Compound  Symmetry  Case  Theory  Remark  Result  measured
GdNi2Al3 intermetallic  #191  -  r²SCAN  -  ΔHf -0.63 eV per atom  -
Ba2IrTaSe6 (barium iridium tantalum selenide)  #148  -  HSE06  -  calculated energy gap 0.43 eV  -
NaBeBr3 (sodium beryllium bromide)  #5  -  r²SCAN  -  mean atomic volume 29.8 A^3/atom  -
Na3MgMnO5 (sodium magnesium manganese oxide)  #8  -  r²SCAN  -  largest site-resolved magnetic moment 2.10 μB; volume magnetization μ0M 0.21 T; ferromagnetic stabilization energy relative to the lowest competing magnetic order 7 meV per magnetic atom  -
AgAlF5  C2/c  -  r²SCAN  -  mean atomic volume 12.8 A^3/atom  -
Eu2PI  #166  -  PBE  -  ΔHf -1.46 eV per atom  -
Fe9NbO16 (iron niobium oxide)  #156  -  r²SCANh  -  largest site-resolved magnetic moment 3.91 μB; volume magnetization μ0M 0.62 T; ferromagnetic stabilization energy relative to the lowest competing magnetic order -186 meV per magnetic atom  -
Cr3PtN (chromium platinum nitride)  #115  -  r²SCAN+rVV10  -  mean atomic volume 12.2 A^3/atom  -
Tl3Ge2F11  P-1  -  r²SCAN  -  ΔHf -2.46 eV per atom  -
Tl3CdSbO5  #2  -  r²SCAN+rVV10  -  calculated min. direct gap 1.92 eV  -
La9Ni2Te8 (lanthanum nickel telluride)  #12  nonmagnetic calculation  r²SCAN  -  ΔHf -1.57 eV per atom  -
Fe3ZnC  R-3m  -  r²SCAN  -  total magnetic moment per atom 0.00 μB/atom  -
CuF2  Pmmn  -  r²SCAN+rVV10  the magnetic order is undecided  largest site-resolved magnetic moment 0.77 μB; volume magnetization μ0M 0.34 T; ferromagnetic stabilization energy relative to the lowest competing magnetic order 0.0 meV per magnetic atom  CuF2 (monoclinic distorted rutile, P21/c): ordered moment 0.75 μB (for Cu, neutron powder diffraction)
Na2AgAuS2 (sodium silver gold sulfide)  #15  -  PBEsol  -  ΔHf -0.62 eV per atom  -
LaPtBH  #129  -  r²SCAN  -  crystallographic density Dx 9.38 g/cm³; cohesive energy (E_coh) 5.18 eV per atom; DOS at the Fermi level 0.395 per eV per atom  -
Lu12Ni2Tl3 intermetallic  #139  -  r²SCAN  -  mean atomic volume 25.4 A^3/atom  -
cadmium dihydroxide  #36  -  r²SCAN+D3  -  crystallographic density Dx 4.74 g/cm³; ΔE vs. competing phases 40 meV atom⁻¹  Cd(OH)2 (P-3m1): density 4.79 g/cm³ (given as specific gravity)
Cu5F14 (copper fluoride)  #2  -  r²SCAN  -  calculated min. direct gap 0.75 eV  -
TiFeNi2  P63/mmc  -  r²SCAN  -  largest site-resolved magnetic moment 2.39 μB; volume magnetization μ0M 0.47 T; absolute value of the spin polarization at EF 89 %; ferromagnetic stabilization energy relative to the lowest competing magnetic order 13.7 meV per magnetic atom  -
Be6B2O9  #4  compare: mixture  PBEsol against the same mixture  -  PBEsol energy relative to the mixture of competing phases 20 meV atom⁻¹  -
Li2Rh4ZnGa intermetallic  #123  -  r²SCAN  -  crystallographic density Dx 9.08 g/cm³; cohesive energy (E_coh) 4.03 eV per atom; DOS at the Fermi level 0.86 per eV per atom  -
TlCuCdS2  I-4m2  -  r²SCAN  -  mean atomic volume 22.4 A^3/atom  -
ordered BSe0.5S0.5  #160  -  HSE06  -  calculated energy gap 2.80 eV  -
TiCu2H (titanium copper hydride)  #129  -  r²SCAN  -  ΔHf -0.20 eV per atom  -